DFT results

Compound  Symmetry  Case  Theory  Remark  Result  lab value
YGe2NbO8  I-4  +1% uniaxial strain along [100]  PBEsol  -  volume 11 Å³/atom  -
BaSr2Zr3O9  P4/mmm  -  rigid-ion Morse (force field)  without LO-TO splitting  top optical phonon 879 cm-1  -
InAlO3  Cm  -  PBE  doubtful  hole mass (harmonic mean over directions) 2.843 m_e  -
In4TeSeS2  -  two-dimensional crystal  r²SCAN+D3(BJ)  doubtful  electron affinity 4.1 eV  -
fcc Ag  -  -  GFN1-xTB (tight binding)  -  volume 19 Å³/atom  volume = 17.06 Å³/atom (diffraction)
K3SbTe4  R3c  uniaxially strained by -2.4% along [11-20]  PBE  -  hole mass (harmonic mean over directions) 0.932 m_e; energy relative to the unstrained cell 0.277 meV/atom; uniaxial stress, positive in tension -0.082 GPa  -
Ga5SbP2As4  R3  -  MACE-MPA-0 (machine-learned potential)  -  lowest optical phonon at the zone centre (negative if imaginary) 46.82 cm⁻¹  -
Co2PBi  P-6m2  -  PET-OMat-S (machine-learned potential)  -  lowest optical phonon at the zone centre (negative if imaginary) 80.39 cm⁻¹  -